Experimentally, S2W (R3m) has a volume of 17.74 Å³/atom (diffraction). At the PBE+D3(BJ) level, 3R-S₂W (space group R3m, No. 160) shows a volume of 17.4 Å³/atom.
Experiment gives Sn (I41/amd) a volume of 27.06 Å³/atom (298 K, diffraction). According to r2SCAN, Sn (space group Pm3̄m, No. 221) has a volume of 28.6 Å³/atom.
At the PBEsol+D3 level, In₂O₅Zn₂ (space group P6₃/mmc, No. 194) (+3% biaxial strain in the (0001) plane) shows a volume of 13.3 Å³/atom.
At the PET-OMat-S (machine-learned potential) level, CGe₅Sn₂ (space group R3m, No. 160) shows a volume of 23.4 Å³/atom.